First-principles data

When Cs2Pt3Se4 (Fmmm) is calculated with r²SCAN+rVV10, the computed minimum direct band gap is 1.53 eV and the computed E_gap with SO coupling is 1.42 eV. We ran DFT (r2SCAN) on Zn2(SeO4)(TeO3) (P21) and found that its wavenumber of the most intense infrared band is 831 1/cm, its IIR of the strongest band is 548 km/mol, its total IR intensity is 5684 km/mol and its highest infrared-active longitudinal optical mode frequency is 890 1/cm. We ran DFT (r2SCAN) on alpha-Na3PS4 and found that its V/N is 21.3 A^3/atom. Experimentally, it has a volume of 21.44 Å³/atom (300 K, diffraction). We ran DFT (r2SCAN) on Zn2InSbO6 (R3) (remark: signs depend on the cell's orientation) and found that its clamped-ion electro-optic coefficient r13 is -0.30 pm/V, its clamped-ion electro-optic coefficient r33 is 0.10 pm/V, its clamped-ion electro-optic coefficient r51 is -0.31 pm/V, its clamped-ion electro-optic coefficient r11 is -0.33 pm/V, its clamped-ion electro-optic coefficient r22 is -0.11 pm/V and its clamped-ion electro-optic coefficient r41 is 0.00 pm/V.